Calculated properties

ScIn3B3 (R3m) was studied in DFT (PBE), where its electronic DOS in a window of about ±0.2 eV centered on the Fermi energy equals 0.396 states/eV per atom. ZrRh (Pm-3m) was studied in DFT (PBE), where its electronic DOS in a window of about ±0.2 eV centered on the Fermi energy equals 0.967 states/eV per atom and its mean carrier speed at the Fermi energy equals 5.403 10⁵ m/s. IrCu (No. 187) was studied in DFT (r2SCAN), where its electronic DOS in a window of about ±0.2 eV centered on the Fermi energy equals 1.129 states/eV per atom and its mean carrier speed at the Fermi energy equals 3.110 10⁵ m/s. HfTiVN3 (No. 156) (on the lattice of HfTiNbN3) was studied in DFT (LDA), where its electronic DOS in a window of about ±0.2 eV centered on the Fermi energy equals 0.511 states/eV per atom. Within DFT (LDA), Sn3Ge4Si3 (No. 8) (-2% biaxial strain in the (001) plane) is found to have an electronic DOS in a window of about ±0.2 eV centered on the Fermi energy of 0.083 states/eV per atom, an E(ε) − E(0) of 8.542 meV/atom and a direction-averaged in-plane stress σip (positive for tension) of -2.737 GPa. Co (cobalt) (No. 225) was studied in WC, where its electronic DOS in a window of about ±0.2 eV centered on the Fermi energy equals 1.195 states/eV per atom, its mean carrier speed at the Fermi energy equals 3.692 10⁵ m/s, its spin polarisation near the Fermi level equals -73.61 % and its maximum site-projected spin moment equals 1.709 Bohr magnetons. In experiments on Co (cubic close-packed (fcc), nanocrystalline, Fm-3m), the ordered moment is 1.8 μB (film, 21.6 nm, for Co, 300 K, SQUID magnetometry). Within DFT (r2SCAN), RuNiGe4 (R-3m) (+1% biaxial strain in the (11-20) plane) is found to have an electronic DOS in a window of about ±0.2 eV centered on the Fermi energy of 0.436 states/eV per atom. Within DFT (PBEsol), Cd2SSe (No. 166) (+1.6% biaxial strain in the (0001) plane) (remark: doubtful: the average over energy may be far from the value at the Fermi level itself, and can even change the other way) is found to have an electronic DOS in a window of about ±0.2 eV centered on the Fermi energy of 0.130 states/eV per atom. ScBN2 (No. 164) (on the lattice of AlBN2) was studied in DFT (LDA) (remark: doubtful), where its electronic DOS in a window of about ±0.2 eV centered on the Fermi energy equals 0.490 states/eV per atom. Within DFT (LDA), ZrTiSi2 (No. 65) is found to have an electronic DOS in a window of about ±0.2 eV centered on the Fermi energy of 0.522 states/eV per atom. Within DFT (PBE), PdAu3Sn (P3m1) (-0.75% biaxial strain in the (0001) plane) is found to have an electronic DOS in a window of about ±0.2 eV centered on the Fermi energy of 0.438 states/eV per atom, an E(ε) − E(0) of 1.024 meV/atom and a direction-averaged in-plane stress σip (positive for tension) of -1.004 GPa. Ag (Fm-3m) was studied in DFT (r2SCAN), where its electronic DOS in a window of about ±0.2 eV centered on the Fermi energy equals 0.249 states/eV per atom and its mean carrier speed at the Fermi energy equals 15.01 10⁵ m/s. Within DFT (r2SCAN), TiNbRu4Al2 (P4/mmm) (-2% biaxial strain in the (001) plane) is found to have an electronic DOS in a window of about ±0.2 eV centered on the Fermi energy of 0.552 states/eV per atom, an E(ε) − E(0) of 16.21 meV/atom and a direction-averaged in-plane stress σip (positive for tension) of -9.017 GPa. Ti (Fm-3m) was studied in DFT (LDA), where its electronic DOS in a window of about ±0.2 eV centered on the Fermi energy equals 1.663 states/eV per atom, its mean carrier speed at the Fermi energy equals 3.600 10⁵ m/s, its isotropically averaged Drude plasma energy equals 6.125 eV and its bulk resistivity × MFP, directional mean equals 5.131 10⁻¹⁶ Ω m². Experiment gives Ti (P63/mmc) a plasma energy of 2.52 eV (Drude fit by eye to infrared optical constants). Within DFT (PBE), Ru2NiGe2Si (No. 156) (at 12 GPa) is found to have an electronic DOS in a window of about ±0.2 eV centered on the Fermi energy of 0.941 states/eV per atom. Within DFT (r2SCAN), Ni3Cu3In2 (No. 166) is found to have an electronic DOS in a window of about ±0.2 eV centered on the Fermi energy of 0.498 states/eV per atom. RhCo (No. 166) was studied in DFT (PBE), where its electronic DOS in a window of about ±0.2 eV centered on the Fermi energy equals 1.495 states/eV per atom, its mean carrier speed at the Fermi energy equals 3.498 10⁵ m/s, its spin polarisation near the Fermi level equals -31.26 % and its maximum site-projected spin moment equals 1.864 Bohr magnetons. AgCuSn2 (No. 25) was studied in DFT (PBEsol), where its electronic DOS in a window of about ±0.2 eV centered on the Fermi energy equals 0.370 states/eV per atom, its mean carrier speed at the Fermi energy equals 9.279 10⁵ m/s, its isotropically averaged Drude plasma energy equals 7.337 eV and its bulk resistivity × MFP, directional mean equals 10.79 10⁻¹⁶ Ω m². Within DFT (r2SCAN), Co4HfZrSi4 (C2/m) (-1% biaxial strain in the (010) plane) is found to have an electronic DOS in a window of about ±0.2 eV centered on the Fermi energy of 0.443 states/eV per atom, an E(ε) − E(0) of 3.250 meV/atom and a direction-averaged in-plane stress σip (positive for tension) of -3.997 GPa. Within rev-vdW-DF2, FeTaSe4 (No. 187) is found to have an electronic DOS in a window of about ±0.2 eV centered on the Fermi energy of 0.712 states/eV per atom, a spin polarisation near the Fermi level of -16.42 % and a maximum site-projected spin moment of 1.568 Bohr magnetons. Within DFT (PBEsol), CaZrPd2Pb (No. 65) is found to have an electronic DOS in a window of about ±0.2 eV centered on the Fermi energy of 0.509 states/eV per atom. Within SCAN, HfTiB2 (No. 11) (+0.5% biaxial strain in the (001) plane) is found to have an electronic DOS in a window of about ±0.2 eV centered on the Fermi energy of 0.474 states/eV per atom. AuPd3 (No. 166) was studied in DFT (PBE), where its electronic DOS in a window of about ±0.2 eV centered on the Fermi energy equals 1.652 states/eV per atom and its mean carrier speed at the Fermi energy equals 2.596 10⁵ m/s. Within DFT (LDA), Ta2Nb2WC5 (R-3m) (remark: doubtful: the k-mesh, or the interpolation on it, may be too coarse) is found to have an electronic DOS in a window of about ±0.2 eV centered on the Fermi energy of 0.374 states/eV per atom. Within DFT (PBEsol), CdSnPSb (R3m) (at 4 GPa) is found to have an electronic DOS in a window of about ±0.2 eV centered on the Fermi energy of 0.374 states/eV per atom. MgGd2Ge2 (No. 127) (+0.75% uniaxial strain along [001]) was studied in DFT (PBE), where its electronic DOS in a window of about ±0.2 eV centered on the Fermi energy equals 0.346 states/eV per atom, its spin polarisation near the Fermi level equals -5.43 %, its maximum site-projected spin moment equals 6.813 Bohr magnetons, its E(ε) − E(0) equals 0.385 meV/atom and its σ_uniaxial (tensile > 0) equals 0.713 GPa. Sn2Si3C2Ge3 (No. 160) was studied in DFT (PBE), where its electronic DOS in a window of about ±0.2 eV centered on the Fermi energy equals 0.134 states/eV per atom. MnFePtPd (P4mm) was studied in DFT (r2SCAN) (remark: not the ground state), where its electronic DOS in a window of about ±0.2 eV centered on the Fermi energy equals 0.738 states/eV per atom, its mean carrier speed at the Fermi energy equals 3.335 10⁵ m/s, its spin polarisation near the Fermi level equals -64.98 % and its maximum site-projected spin moment equals 4.124 Bohr magnetons. Within DFT (LDA), ScB3N4 (No. 44) (on the lattice of AlB3N4) is found to have an electronic DOS in a window of about ±0.2 eV centered on the Fermi energy of 0.198 states/eV per atom. InTaSe4 (No. 10) was studied in PBE+D3(BJ), where its electronic DOS in a window of about ±0.2 eV centered on the Fermi energy equals 0.241 states/eV per atom. Within DFT (PBE), beta-NiZn (Pm-3m) is found to have an electronic DOS in a window of about ±0.2 eV centered on the Fermi energy of 0.598 states/eV per atom and a mean carrier speed at the Fermi energy of 4.416 10⁵ m/s. Within DFT (r2SCAN), α-TiO (C2/m) (-1% biaxial strain in the (001) plane) (remark: doubtful) is found to have an electronic DOS in a window of about ±0.2 eV centered on the Fermi energy of 0.240 states/eV per atom.